DFT results

r2SCAN meta-GGA gives niobium gallium carbide MAX phase in P63/mmc a γ (most stable face and termination) of 2.01 J m⁻².
r2SCAN meta-GGA predicts that the (11-21) surface of Ti3Ni4Ga2 in P-3m1 (no spin) has an E_vac − E_F of 4.10 eV.
r2SCAN meta-GGA gives the (112) surface of ZrGe4O10 in P-1 (remark: perhaps lowered by a distortion) a γ_surf of 0.98 J m⁻².
RPBE gives the (10-12) surface of YCuSi in P63/mmc a RPBE ΔE_ads(*H) of -0.851 eV.
r2SCAN meta-GGA gives orthorhombic terbium cobaltite a mean atomic volume of 10.3 Å³/atom. Experimentally, it has a volume of 10.42 Å³/atom (diffraction).
DD-r2SCANH predicts that B3 magnesium sulfide has a computed E_gap of 5.70 eV.
r2SCAN+rVV10 gives a neutral tellurium monovacancy (V_Te) in Sn3Te4 in R-3m (Te-rich) a defect formation enthalpy ΔH_f of 1.17 eV.
r2SCAN+rVV10 predicts that Sn2PdLi in R3m has a net spin moment of 0.00 μB per atom.
r2SCAN meta-GGA gives the (3 1 1) surface plane of Al4MgLa in F-43m a γ_surf of 0.80 J m⁻².
r2SCAN meta-GGA predicts that Mg7BiAg16O32 in I-4 (no spin) has a mean atomic volume of 11.7 Å³/atom.
r2SCAN+rVV10 predicts that the (4-3-11) surface of Th3Pd4 in R-3 has a γ_surf of 1.49 J m⁻².
PBE0 gives ZrSr23Ba8O32 in P4/mmm a computed E_gap of 0.00 eV.
r2SCAN meta-GGA predicts that Zn5Mg2 in P6/mmm (no spin) has a computed E_gap of 0.00 eV.
r2SCAN meta-GGA predicts that Bi3CuLa5 in P63/mcm has an elongation of the Wulff shape of 1.06, a flatness of the minimum-surface-energy crystal shape of 1, a percentage area of the main crystallographic form in the equilibrium habit of 44 %, an average surface energy of the equilibrium crystal shape of 0.74 J m⁻², a ΔE_f (5 nm particle) of -0.705 eV/atom and a sphericity of the equilibrium crystal shape of 0.95.
r2SCAN meta-GGA predicts that the (0 1 0) surface plane of potassium cuprate(III) in Cmcm has a γ_surf of 0.38 J m⁻².
r2SCAN meta-GGA gives the (1 0 0) surface plane of MgKAsO4 in Pna21 an ionisation energy of 5.50 eV.